DFT results

Compound	Symmetry	Case	Functional	Remark	Result	experiment
CoNi5	P-6m2	-	PET-OMat-S (machine-learned potential)	-	mean atomic volume 10.8 Å3/atom	-
trigonal Ga₃NPAs	No. 156	-	r²SCAN	-	mean atomic volume 18.0 Å3/atom	-
KNaCdTe2	I-4m2	-	HSE12	-	calculated lowest direct bandgap 2.000 eV	-
trigonal Hf₃PtS₃Se₅	No. 156	-2% biaxial strain in the (0001) plane	r²SCAN+rVV10	-	E(ε) − E(0) 10.24 meV atom⁻¹; average in-plane stress (tensile positive) -3.630 GPa	-
cubic Sc₂IrCu	No. 225	+1.6% biaxial strain in the (110) plane	r²SCAN	-	calculated band-gap energy 0.00 eV	-
tetragonal ordered HgSn₀.₅Ge₀.₅P₂	No. 82	-	r²SCAN+rVV10	-	calculated band-gap energy 0.23 eV	-
rhombohedral NaScBi₂O₆	No. 146	+3% biaxial strain in the (0001) plane	r²SCAN+D3(BJ)	-	mean atomic volume 14.2 Å3/atom	-
Y4MoAl3	I4/mmm	-	OFR2	-	mean atomic volume 22.6 Å3/atom	-
ZnNi2In	P4/mmm	-	r²SCAN	-	isotropic aggregate VS 2.322 km s⁻¹; θD^el 327.1 K	-
monoclinic ordered Ga₀.₇₅Al₀.₂₅As	No. 6	-	LDA	-	mean atomic volume 22.2 Å3/atom	-
monoclinic strontium tin oxide (SrSnO₃)	No. 12	-	PBEsol	-	calculated band-gap energy 2.25 eV	SrSnO3 (Pnma): optical gap = 3.88 eV (298 K, direct allowed, undoped sample, UV-visible absorption)
orthorhombic zinc metagermanate (ZnGeO₃)	No. 38	-	r²SCAN	-	formation enthalpy -1.71 eV per atom	-
rhombohedral In₅GaNP₄As	No. 146	-	LC-ωPBE	-	mean atomic volume 22.1 Å3/atom	-
monoclinic ordered GaP₀.₅Sb₀.₅	No. 12	-	optB86b-vdW	-	formation enthalpy -0.03 eV per atom	-
tetragonal ScSnTe	No. 129	-	PET-OMat-S (machine-learned potential)	-	B0 56 GPa	-
monoclinic Pd₂Cu₃	No. 12	-	r²SCAN+rVV10	-	mean atomic volume 12.8 Å3/atom	-
Y2ZrN3	P-3m1	at 4 GPa	PET-OMAD-S (machine-learned potential)	-	lowest ω_opt(Γ) (< 0 if imaginary) 141.1 1/cm	-
tetragonal SrCuO₂	-	-	PBEsol	without LO-TO splitting	highest Γ-point phonon frequency 518 1/cm	SrCuO2 (Cmcm): highest zone-centre phonon = 580 cm⁻¹ (single crystal, polarized far-infrared reflectivity fit)
rhombohedral CaLa₂ZrO₆	No. 146	-	PBEsol	-	directionally averaged hole effective mass (harmonic mean) 2.242 m_0; GH 55.32 GPa; VRH Young's modulus 142.6 GPa; elastic stiffness coefficient c11 236.0 GPa; elastic stiffness coefficient c12 118.2 GPa	-
triclinic ordered Zn₁.₅Hg₀.₅WO₄	No. 1	+2.4% uniaxial strain along [001]	PBEsol	without LO-TO splitting	highest Γ-point phonon frequency 884 1/cm	-
rhombohedral magnesium selenide (MgSe)	No. 160	-1.6% uniaxial strain along [1-100]	PET-MAD-S 1.6+D3(BJ) (machine-learned potential)	-	lowest ω_opt(Γ) (< 0 if imaginary) 47.36 1/cm; mean phonon thermal conductivity κph at a temperature of 300 K 16.57 W/m·K; κL perpendicular to c at 300 K 17.66 W/m·K; κL along the c axis at 300 K 14.40 W/m·K; average lattice thermal conductivity of the isotopically pure crystal at 300 K 18.01 W/m·K	-
trigonal HgZn₅S₆	No. 156	-	PBEsol	-	formation enthalpy -0.70 eV per atom	-
Ni3PdSi8	Pm-3m	-	PET-OMAD-S (machine-learned potential)	-	B0 143 GPa	-
tetragonal Ta₂CuAs₄	No. 115	-	MACE-MPA-0 (machine-learned potential)	-	GH 38.87 GPa; VRH Young's modulus 106.7 GPa; elastic stiffness coefficient c11 197.0 GPa; elastic stiffness coefficient c12 142.3 GPa; elastic stiffness coefficient c13 112.0 GPa; elastic stiffness coefficient c33 154.7 GPa	-
trigonal In₄NP₂Bi	No. 156	-	SCAN	doubtful: it includes the strain energy of another functional's geometry	formation enthalpy 0.02 eV per atom	-
tetragonal SrScGa	No. 129	-	optPBE-vdW	-	mean atomic volume 28.7 Å3/atom	-
Au3Sn6BiSb2	C2/m	+0.75% uniaxial strain along [001]	HSE06	-	mean atomic volume 26.0 Å3/atom	-
tetragonal AgCdAsO₄	No. 82	-	PBEsol	without LO-TO splitting	highest Γ-point phonon frequency 778 1/cm	-
rhombohedral VFe₄AlSi₂	No. 166	-0.75% biaxial strain in the (10-10) plane	HISS	-	calculated lowest direct bandgap 2.230 eV; E(ε) − E(0) 2.364 meV atom⁻¹; average in-plane stress (tensile positive) -4.992 GPa	-
rhombohedral NaSrTeI	No. 160	on the lattice of NaCaTeI	HSE06	-	calculated lowest direct bandgap 3.466 eV	-
tetragonal ZrAgAl₂	No. 123	on the lattice of ZrCuAl2	HSE06	-	DOS near EF (about ±0.2 eV) 0.293 states/eV per atom; mean magnitude of the group velocity on the Fermi surface 7.311 10⁵ m/s	-
D022 TaNi₃	-	-3.6% biaxial strain in the (001) plane, other dimensions held	PET-OMat-S (machine-learned potential)	without LO-TO splitting	highest Γ-point phonon frequency 289 1/cm	-